At the r²SCAN level, LiIO3 (space group P63) (-0.8% biaxial strain in the (0001) plane) shows a theoretical band-gap energy of 4.20 eV. Experimentally, unstrained LiIO3 (P63) has a band gap of 4.43 eV (experimental indirect gap at room temperature).